Eu2GeS4 (P21/m): theory against experiment

Volume. Calculations give 24.37 Å³/atom with r2SCAN+rVV10 and 24.38 Å³/atom with r2SCAN. Experiment gives 24.56 Å³/atom (diffraction).

Density. Calculations give 4.91 g/cm³ with r2SCAN+rVV10 and 4.91 g/cm³ with r2SCAN. Experiment gives 4.8 g/cm³ (Sr2GeS4 type, X-ray density).